Within PET-MAD-S 1.6+D3(BJ) (machine-learned potential), tetragonal K$_{4}$InIBr$_{4}$ in I4/m is found to have a cell volume per atom of 37 A^3/atom. Within Stillinger-Weber (force field), tetragonal ordered Hg$_{0.5}$Zn$_{0.5}$Te in P$\bar{4}$m2 (-3% equibiaxial strain in (001)) is found to have a cell volume per atom of 30 A^3/atom. Within HSEsol, tetragonal Ti$_{3}$Zn$_{2}$Sn in P4/mmm is found to have a cell volume per atom of 16 A^3/atom. Within DFT (r2SCAN), Mg4P6N12S in I-43m is found to have a cell volume per atom of 12 A^3/atom. As measured, it has a volume of 12.37 Å³/atom (diffraction). orthorhombic In$_{2}$Al$_{2}$As$_{3}$N in Amm2 was studied in r2SCAN+D3(BJ), where its cell volume per atom equals 21 A^3/atom. rhombohedral ordered Cd$_{0.5}$Mg$_{0.5}$Se$_{0.25}$Te$_{0.75}$ in R3m was studied in PBEsol0+SOC, where its cell volume per atom equals 32 A^3/atom. Ga3InNAs3 in Pmm2 was studied in PET-OMat-S (machine-learned potential), where its cell volume per atom equals 21 A^3/atom. Within rVV10, F in Cmce (at 1 GPa) is found to have a cell volume per atom of 12 A^3/atom. Within DFT (PBEsol), cubic IrPS in P2$_{1}$3 is found to have a cell volume per atom of 15 A^3/atom. ScIn2AlN4 in R-3m (+3.6% biaxial strain in the (0001) plane) was studied in DFT (r2SCAN), where its cell volume per atom equals 12 A^3/atom. Within DFT (PBEsol), rhombohedral In$_{5}$NAs$_{4}$ in R3m is found to have a cell volume per atom of 25 A^3/atom. Within HSE12+SOC, monoclinic LaY$_{3}$Rh$_{4}$ in Cm is found to have a cell volume per atom of 21 A^3/atom. tetragonal PtNi$_{2}$Co$_{3}$ in P4/mmm was studied in PET-OMat-S (machine-learned potential), where its cell volume per atom equals 12 A^3/atom. orthorhombic MoPt$_{2}$ in Immm (-0.8% equibiaxial strain in (100)) was studied in DFT (r2SCAN), where its cell volume per atom equals 15 A^3/atom. Measurements on unstrained MoPt2 (Immm) find a volume of 14.77 Å³/atom (diffraction). TaNO in C2/m (-4.5% uniaxial strain along [001]) was studied in DFT (r2SCAN), where its cell volume per atom equals 13 A^3/atom. When unstrained TaNO (C2/m) is measured, the volume is 13.51 Å³/atom (diffraction). Within DFT (r2SCAN), monoclinic Nb$_{4}$Pt in C2/m is found to have a cell volume per atom of 17 A^3/atom. rhombohedral PdPtH$_{6}$ in R$\bar{3}$ (-1.6% equibiaxial strain in (10$\bar{1}$0)) was studied in DFT (PBEsol), where its cell volume per atom equals 8 A^3/atom. orthorhombic LiSb$_{3}$O$_{4}$Cl$_{2}$ in Amm2 (+2% equibiaxial strain in (100)) was studied in DFT (r2SCAN), where its cell volume per atom equals 17 A^3/atom. Within DFT (PBEsol), trigonal Ga$_{4}$N$_{3}$As in P3m1 (+1.5% strain applied along the [1$\bar{1}$00] axis) is found to have a cell volume per atom of 14 A^3/atom. Within hybrid DFT (HSE06), cubic Ba$_{2}$CrNbS$_{6}$ in Fm$\bar{3}$m (remark: not the ground state) is found to have a cell volume per atom of 22 A^3/atom. rhombohedral Bi$_{6}$WO$_{12}$ in R$\bar{3}$ was studied in r2SCAN+D3(BJ), where its cell volume per atom equals 15 A^3/atom. Within r2SCAN+SOC, tetragonal IrIn$_{6}$ in P4/mmm (under 4 GPa) is found to have a cell volume per atom of 23 A^3/atom. body-centered cubic K (-1% equibiaxial strain in (001)) was studied in DFT (LDA), where its cell volume per atom equals 58 A^3/atom. Experiment gives unstrained K (Im-3m) a volume of 71.77 Å³/atom (66 K, diffraction). monoclinic ordered Mg$_{0.5}$Cd$_{0.5}$Se$_{0.75}$Te$_{0.25}$ in Cm was studied in DFT (PBEsol), where its cell volume per atom equals 23 A^3/atom. AgNbMoAl in P4mm was studied in DFT (PBEsol), where its cell volume per atom equals 17 A^3/atom. Within MACE-MPA-0 (machine-learned potential), ScBiSbInO6 in R3 is found to have a cell volume per atom of 15 A^3/atom. tetragonal MnGaSn in I4mm (+1% equibiaxial strain in (001)) was studied in DFT (PBEsol), where its cell volume per atom equals 17 A^3/atom. Within DFT (PBEsol), monoclinic AgCNS (under 12 GPa) is found to have a cell volume per atom of 13 A^3/atom. Experiment gives AgCNS (C2/c) at ambient pressure a volume of 17.71 Å³/atom (diffraction). HfTaPd10 in C2/m was studied in DFT (PBEsol), where its cell volume per atom equals 15 A^3/atom. AgCuAl2S2Te2 in C2 was studied in DFT (LDA), where its cell volume per atom equals 23 A^3/atom. tetragonal CaZnW$_{2}$O$_{8}$ in I$\bar{4}$ was studied in vdW-DF-cx, where its cell volume per atom equals 12 A^3/atom. Within DFT (LDA), tetragonal Ba$_{2}$CoAuN in P4/mmm (under 4.5 GPa) is found to have a cell volume per atom of 21 A^3/atom.